Simulation summary

We ran HISS on MoHf<sub>2</sub>Si<sub>2</sub> in P4/mbm, tetragonal and found that its density of states within about 0.4 eV of the Fermi level is 0.237 states/eV per atom.
When Au<sub>3</sub>La<sub>3</sub>Sb<sub>4</sub> in I-43d, cubic is calculated with DFT-HSE06, the theoretical widest gap near the Fermi level is 0.917 eV and the theoretical gap between filled and empty levels is 0.917 eV. As measured, it has a band gap of 0.15 eV (polycrystal, optical reflectivity).
When Ir substituting for Pt in fluorite-type PtSn2 in Fm-3m (1 in 8) is calculated with MACE-MPA-0 (machine-learned potential), the substitution energy is 0.38 eV.
When a neutral Mo vacancy in MoBr4 in C2/m (30-atom cell) is calculated with rVV10 (remark: doubtful: the cell, or its vacuum, may be too small for this result), the net spin moment of the cell is 4 μB and the largest spin moment on one atom is 0.844 μB.
When a (0001) surface slab of Al<sub>3</sub>Ti<sub>4</sub> (around 11 angstroms thick, outermost aluminum swapped out for silicon) is calculated with DFT-PBEsol, the density of states within about 0.2 eV of the Fermi level is 0.957 states/eV per atom, the spin polarisation near the Fermi level is 6.58 % and the largest spin moment on one atom is 0.581 μB.
When Sn<sub>5</sub>PbTe<sub>6</sub> (010) in C2/m, monoclinic (20.1 Å thin film) is calculated with HSEsol, the theoretical band gap is 0.33 eV.
When Au<sub>2</sub>RbPSe<sub>4</sub> (001) in I222, orthorhombic (13.1 Å thin film) is calculated with DFT-PBEsol, the electron affinity is 3.90 eV.
We ran PET-OMat-S+D3(BJ) (machine-learned potential) on a sheet of Ga2SeS in Pmn21 (1 layer) and found that its cleavage energy is 0.28 J/m2.
We ran DFT-PBEsol on Zn<sub>2</sub>HgS<sub>2</sub>Se (11-20) in R3m, rhombohedral (9.8 Å thin film) and found that its surface energy is 0.22 J/m2.
When GaAgO<sub>2</sub> (100) in Pna2<sub>1</sub>, orthorhombic (10.9 Å thin film) is calculated with DFT-HSE06, the ionization energy is 6.20 eV.
We ran r2SCAN+SOC on a neutral As vacancy (V<sub>As</sub>) in CuNaRbAs in P2<sub>1</sub>/m, monoclinic (vs. pure elements, 32 atoms/cell) (remark: doubtful: it includes the strain energy of another functional's geometry) and found that its formation energy is 3.73 eV.
We ran DFT-r2SCAN on a neutral Ti vacancy (site 3 of 3) in Ti3Ta2NbRu6 in I4mm (24-atom cell) and found that its density of states within about 0.4 eV of the Fermi level is 0.542 states/eV per atom.
We ran DFT-PBEsol on Mg-site Ca (Ca<sub>Mg</sub>) in Ir<sub>2</sub>Sc<sub>3</sub>Mg in P4/mmm, tetragonal (1 in every 4 substituted) and found that its substitution energy is 0.72 eV.
We ran HISS on Ni<sub>4</sub>Co<sub>3</sub>Mo (100) in I4/mmm, tetragonal (8.7 Å thin film) and found that its theoretical band gap is 0.00 eV.
When a two-dimensional crystal of Ga<sub>4</sub>Se<sub>3</sub>S in Cm, monoclinic (1-layer-thick film) is calculated with PBEsol+D3, the theoretical band gap is 2.07 eV.
When Ni<sub>2</sub>Nb<sub>2</sub>GeSi (110) in Pmc2<sub>1</sub>, orthorhombic (9.8 Å thin film) is calculated with DFT-r2SCAN, the density of states within about 0.2 eV of the Fermi level is 0.707 states/eV per atom.
When the (010) surface of MoNiB2 in P21/m (4.5 Å film) is calculated with DFT-HSE06, the density of states within about 0.2 eV of the Fermi level is 0.252 states/eV per atom.
When Sn substituting for Bi in Bi2MoO6 in P42/mnm (25% Sn) is calculated with DFT-PBEsol, the net spin moment of the cell is 0.964 μB and the largest spin moment on one atom is 0.289 μB.
When ZnCuNiRh (110) in F-43m, cubic (8.2 Å thin film) is calculated with DFT-PBEsol, the work function is 4.92 eV.
We ran r2SCAN+SOC on Co2Pt3 in I4/mmm and found that its density of states within about 0.2 eV of the Fermi level is 0.772 states/eV per atom, its largest spin moment on one atom is 2.150 μB and its largest orbital moment on one atom, in size is 0.077 μB.
We ran DFT-HSE06 on Zn-site Hg (Hg<sub>Zn</sub>) (site 2 of 2) in Zn<sub>3</sub>La<sub>4</sub>Si<sub>5</sub> in P-6m2, hexagonal (1 in every 9 substituted) and found that its density of states within about 0.4 eV of the Fermi level is 0.374 states/eV per atom.
We ran vdW-DF2 on BaSrZn<sub>2</sub>SiSn (11-20) in P3m1, trigonal (6.7 Å thin film) and found that its work function is 3.08 eV.
We ran vdW-DF2 on Cu-site Co (Co<sub>Cu</sub>) (site 2 of 2) in Cu<sub>3</sub>BaO<sub>4</sub> in Cmmm, orthorhombic (1 in every 12 substituted) (remark: doubtful: the moment doesn't fit the electron count, so bands are partly filled on this k-mesh) and found that its theoretical gap between filled and empty levels is 0.000 eV.
When ZnIrLa (001) in Pnma, orthorhombic (12.3 Å thin film) is calculated with DFT-r2SCAN, the density of states within about 0.2 eV of the Fermi level is 0.443 states/eV per atom.